DFT results

Compound  Symmetry  System  expt.  Method  Remark  Result
tetragonal TiSiC2  P-4m2, No. 115  -  -  PBEsol  -  directionally averaged hole effective mass (harmonic mean) 1.193 m_e; polycrystalline shear modulus in the Voigt-Reuss-Hill approximation 56.95 GPa; Young's modulus (Voigt–Reuss–Hill average) 155.3 GPa; elastic constant C11 359.0 GPa; elastic constant C12 67.89 GPa
YIn2Cu3O6  C2/m  -  -  LDA  doubtful  directionally averaged hole effective mass (harmonic mean) 2.752 m_e
tetragonal Al2InPAs2  I-4m2, No. 119  under biaxial strain of +1.5% in the (001) plane, other dimensions fixed  -  r2SCAN  -  directionally averaged hole effective mass (harmonic mean) 0.239 m_e
trigonal GaB2N2P  P3m1, No. 156  in the AlB2N2P lattice  -  LAK  -  directionally averaged hole effective mass (harmonic mean) 0.359 m_e
cubic CeO2  -  under biaxial strain of +1.5% in the (001) plane, other dimensions fixed  -  r2SCAN  doubtful  directionally averaged hole effective mass (harmonic mean) 1.454 m_e
orthorhombic B3PN2  Imm2, No. 44  -  -  PBE+D3(BJ)  doubtful  directionally averaged hole effective mass (harmonic mean) 0.345 m_e
moissanite-6H (SiC)  -  -  hole mass = 1 m_e (6H, p-type, Hall measurements)  GFN1-xTB (tight binding)  -  directionally averaged hole effective mass (harmonic mean) 0.888 m_e
tetragonal AlSc3N4  I4/mmm, No. 139  -  -  PBE  -  directionally averaged hole effective mass (harmonic mean) 0.321 m_e
GaYN2  P-4m2  -  -  TPSS  -  directionally averaged hole effective mass (harmonic mean) 1.466 m_e
α-CsHF2  I4/mcm, No. 140  -  -  LDA  -  directionally averaged hole effective mass (harmonic mean) 2.513 m_e
rhombohedral AlInN2  R3m, No. 160  -  -  PBEsol  -  directionally averaged hole effective mass (harmonic mean) 0.332 m_e
tetragonal Al3P2Sb  I-4m2, No. 119  -  -  PBE  doubtful  directionally averaged hole effective mass (harmonic mean) 0.269 m_e
cubic BAs  F-43m, No. 216  at 3 GPa  -  PBE+D3(BJ)  -  directionally averaged hole effective mass (harmonic mean) 0.235 m_e
α-Mg3Sb2  -  biaxial ε∥ = -1.5%, (0001) plane  unstrained Mg3Sb2 (hexagonal, P-3m1): hole mass = 0.57 m_e (density-of-states)  PBEsol  doubtful: the gap is so narrow that the bands may be inverted  directionally averaged hole effective mass (harmonic mean) 0.179 m_e
half-Heusler ZnLiAs  -  -  -  PBEsol  -  directionally averaged hole effective mass (harmonic mean) 0.114 m_e
wurtzite ZnS  P63mc  at 5 GPa  ZnS (P63mc) at ambient pressure: hole mass = 1.4 m_e (along c, top), shear modulus = 33.3 GPa (single crystal), Young's modulus = 87.3 GPa (single crystal), C11 = 124 GPa (single crystal, ultrasonic), C12 = 66.3 GPa  PBEsol  -  directionally averaged hole effective mass (harmonic mean) 0.438 m_e; polycrystalline shear modulus in the Voigt-Reuss-Hill approximation 32.63 GPa; Young's modulus (Voigt–Reuss–Hill average) 88.26 GPa; elastic constant C11 145.3 GPa; elastic constant C12 81.81 GPa
LiF  Fm-3m  -  -  WC  doubtful  directionally averaged hole effective mass (harmonic mean) 2.304 m_e
rhombohedral Pb2STe  R-3m, No. 166  -  -  PBEsol  doubtful  directionally averaged hole effective mass (harmonic mean) 0.105 m_e
tetragonal HfGeO4  I41md, No. 109  -  -  PBEsol  -  directionally averaged hole effective mass (harmonic mean) 1.702 m_e; polycrystalline shear modulus in the Voigt-Reuss-Hill approximation 103.0 GPa; Young's modulus (Voigt–Reuss–Hill average) 266.9 GPa; largest normal-mode wavenumber at the simulation cell's Brillouin-zone center 831.1 cm^-1; energy relative to the composition-weighted average of GeO2 and HfO2 in their P42/mnm forms 84.81 meV atom⁻¹; νH 0.296
soda niter (NaNO3)  -  -  -  PBE+D3  doubtful  directionally averaged hole effective mass (harmonic mean) 6.983 m_e
tetragonal BaO2  I4/mmm, No. 139  at 7.5 GPa  -  PBE+D3(BJ)  -  directionally averaged hole effective mass (harmonic mean) 2.767 m_e
ScAlN2  P4/mmm  +1.2% uniaxial strain along [110]  -  LDA  -  directionally averaged hole effective mass (harmonic mean) 0.256 m_e; strain energy per atom 1.588 meV atom⁻¹; σ (uniaxial, tension positive) 4.297 GPa
trigonal AlBaGeH  P3m1, No. 156  biaxial ε∥ = +2%, (0001) plane  -  PBE  -  directionally averaged hole effective mass (harmonic mean) 0.526 m_e
rhombohedral LaKS2  R-3m, No. 166  -  -  PBEsol  -  directionally averaged hole effective mass (harmonic mean) 0.760 m_e